[LDA] selenium (Se) (No. 152), (0001) in-plane biaxial strain of -2.25%: calculated E_gap = 0.16 eV; vs experimental value: unstrained Se (P3121): band gap = 1.8 eV (298 K)
[rigid-ion Morse (force field)] Ba2SrTi3O9 (No. 6), (001) in-plane biaxial strain of -0.8% (remark: doubtful): atomic volume = 12.5 Å3/atom
[PBE] CuSn3O4 (P4/mmm): density of states within about 0.2 eV of the Fermi energy = 0.216 states/eV per atom, degree of spin polarisation around EF = -35.92 %, largest single-site spin moment (m_max) = 0.518 Bohr magnetons
[r²SCAN] ordered Ti0.5Zr0.5O2 (No. 166), P = 10 GPa: calculated minimum direct energy gap = 2.270 eV; vs experimental value: Ti0.5Zr0.5O2 (alloy, Pbcn) at ambient pressure: band gap = 3.65 eV (diffuse reflectance at room temperature)
[PET-OMat-S (machine-learned potential)] Sn2PbSeTe2 (No. 156): E_f = -0.38 eV per atom
[PBEsol] cubic boron arsenide, P = 3 GPa: average electron effective mass = 0.29 m_0
[HSE06@PBE] K3Sb (P63/mmc), +2% biaxial strain in the (0001) plane: calculated E_gap = 0.91 eV; vs experimental value: unstrained K3Sb (α, P63/mmc): band gap = 1.1 eV
[LDA] RuNiSi2 (No. 4), (100) in-plane biaxial strain of +1.6%: atomic volume = 12.0 Å3/atom
[PBE] ordered In0.5Al0.5N (No. 31), (001) in-plane biaxial strain of -1.5%: largest In–ligand distance in the first coordination shell = 2.178 Å, out-of-plane strain normal to (001) = 1.034 %
[PBE] LaYH6O6 (P-6): average electron effective mass = 0.52 m_0
[PBE] CdZnSnGeO6 (R3), +5.4% shear strain between [0001] and [1-100] (remark: doubtful): directionally averaged hole effective mass (harmonic mean) = 2.362 m_0
[PBE] antifluorite rubidium sulfide (No. 225): softest optical mode frequency at q = 0 (negative if unstable) = 80.35 cm^-1, ⟨ε∞⟩ = 3.187
[MACE-MPA-0 (machine-learned potential)] TiNiSi4 (P2/c): E_f = -0.31 eV per atom
[PBE] InLiO (P4/mmm) (remark: without LO-TO splitting): highest Γ-point phonon frequency = 360 cm^-1
[rigid-ion Morse (force field)] tetragonal barium titanate (remark: doubtful; without LO-TO splitting): highest Γ-point phonon frequency = 644 cm^-1; vs experimental value: highest zone-centre phonon = 515 cm⁻¹ (single crystal, Raman)
[PET-OMat-S (machine-learned potential)] pyrite-type PtSb2 (Pa-3), +1% biaxial strain in the (001) plane: strain-induced change in total energy = 2.993 meV per atom, mean in-plane stress σ∥ (positive = tensile) = 1.984 GPa
[PBE] zinc metasilicate (ZnSiO3) (No. 44), uniaxial strain ε = -2% along [010]: lattice parameter a = 2.785 Å, b-axis length = 10.80 Å, lattice parameter c = 5.945 Å, mass per unit volume = 5.253 g/cm3, average nearest-neighbor distance = 1.843 Å, shortest center-to-vertex distance in the Zn coordination polyhedron = 1.998 Å; vs experimental value: unstrained ZnSiO3 (ilmenite, R-3): density = 5.253 g/cm³ (X-ray density, powder X-ray diffraction)
[BLYP] VTaO4 (No. 109) (remark: doubtful: it includes the strain energy of another functional's geometry): E_f = -2.85 eV per atom
[PBE] Mn2OsC2 (No. 127): largest single-site spin moment (m_max) = 2.850 Bohr magnetons
[LDA (VWN)] BaGa2B2 (No. 139): density of states within about 0.2 eV of the Fermi energy = 0.459 states/eV per atom
[MACE-MPA-0 (machine-learned potential)] WGeSi (Fdd2) (remark: without LO-TO splitting): highest Γ-point phonon frequency = 317 cm^-1
[PW91] InGa2AlO6 (No. 8), P = 3 GPa: average electron effective mass = 0.24 m_0
[LDA] BiSbSe2Te (No. 160), +1.5% biaxial strain parallel to (0001), zero out-of-plane strain: strain-induced change in total energy = 4.585 meV per atom, mean in-plane stress σ∥ (positive = tensile) = 1.685 GPa
[PBE] GdFe2Ge2 (No. 139): magnetic moment = 1.63 μ_B/atom